Formula	Space group	System	Theory	Remark	Result	experiment
AlGaO3	I4/mcm	-	PBEsol	-	E_f -2.1 eV per atom	-
Mo4SSe7	Cm	under an applied pressure of 2 GPa	PBE+D3(BJ)	doubtful	conduction-band effective mass 0.49 mₑ	-
lithium hexafluoroantimonate	R-3	-	PBEsol	-	lowest optical phonon frequency at Γ (imaginary shown as negative) -110.3 cm^-1	-
Cr2Se2Te	R3m	fixed V2Se2Te cell	vdW-DF2	-	density of electronic states g(E) within roughly 0.2 eV on either side of the Fermi level 0.210 states/eV per atom; spin polarization P close to the Fermi level 81.74 %; largest local spin magnetic moment μ_spin 3.223 Bohr magnetons	-
alpha-quartz germanium dioxide	-	-0.75% strain applied along the [1-100] axis	SevenNet-0 (machine-learned potential)	-	V/N 14 Å³ per atom	unstrained GeO2 (P3121): volume 13.54 Å³/atom (298 K, diffraction)
BaAl2ZrO6	I-42m	-	rigid-ion Morse (force field)	-	V/N 11 Å³ per atom	-
rock-salt strontium selenide	-	-1.2% strain applied along the [001] axis	GW (G0W0 from PBE)	-	calculated minimum direct band gap 4.069 eV	unstrained SrSe (NaCl structure, Fm-3m): smallest direct gap 4.47 eV (2 K, at X)
MoN4W2Zr	P3m1	-	LDA	-	density of electronic states g(E) within roughly 0.2 eV on either side of the Fermi level 0.372 states/eV per atom	-
AgIr	Cmmm	fixed CoAg cell	PBE	-	density of electronic states g(E) within roughly 0.2 eV on either side of the Fermi level 0.973 states/eV per atom; ⟨v_F⟩ 4.213 10⁵ m/s	-
CdIn2Se2Te2	C2	-	PBE	-	V/N 34 Å³ per atom	-
Cd2HgTe3	I-4m2	-2.4% (001) biaxial strain, out-of-plane dimension fixed	r2SCAN	-	lowest optical phonon frequency at Γ (imaginary shown as negative) 19.44 cm^-1	-
GaAlB2N4	R3m	-	PET-OMAD-S (machine-learned potential)	-	lowest optical phonon frequency at Γ (imaginary shown as negative) 130.1 cm^-1	-
delta-MoN	P63mc	-	SevenNet-l3i5 (machine-learned potential)	-	V/N 10 Å³ per atom	volume 10.01 Å³/atom (diffraction)
AlCu2GaO4	C2/m	-	HSE06	-	calculated E_gap 3.0 eV	CuAl0.5Ga0.5O2 (alloy, R-3m): band gap 2.84 eV (optical absorption)
Ir3Co	Cmmm	+2.25% biaxial strain in the (001) plane	PBEsol	-	magnetization M 0.0 μ_B/atom	-
BaAl2B2O7	R32	+3% biaxial strain in the (0001) plane, other dimensions held	PBEsol	-	conduction-band effective mass 0.53 mₑ	-